Formula	Symmetry	measured	Theory	Shear modulus [GPa]	Young's modulus [GPa]
Sc2GaS	Cmcm	-	DFT (r2SCAN)	60	149
fluorite HfO2	-	HfO2 (P21/c): shear modulus = 109.2 GPa (powder, sonic resonance at room temperature), Young's modulus = 283.6 GPa (powder, sonic resonance at room temperature)	DFT (r2SCAN)	123	321
BaTa2Nb2O6	P4/mmm	-	DFT (r2SCAN)	131	328
Zn3BeO4	I-42m	-	DFT (r2SCAN)	61	162